{"compound": "Al5PAs3Sb(010) surface", "space_group": "Imm2", "system": "4.1 Å thick film", "method": "DFT-PBE", "calculated direct band gap [eV]": 1.405}
{"compound": "β-NaFeO2-type magnesium silicon nitride(100) surface", "system": "13.2 Å thick film", "method": "HSE06@PBE", "calculated direct band gap [eV]": 3.661, "measured": "MgSiN2 (Pna21): smallest direct gap = 6.35 eV (film, optical transmittance)"}
{"compound": "Ga3InN4(010) surface", "space_group": "Cm", "system": "5.0 Å thick film", "method": "DFT-r2SCAN", "calculated direct band gap [eV]": 1.093, "measured": "Ga3InN4 (alloy, P63mc): band gap = 2.55 eV (film, 105 nm, 295 K, optical transmission)"}
{"compound": "rock-salt calcium selenide", "method": "DFT (LDA)", "calculated direct band gap [eV]": 2.797, "measured": "smallest direct gap = 4.9 eV (NaCl structure, 2 K, at X)"}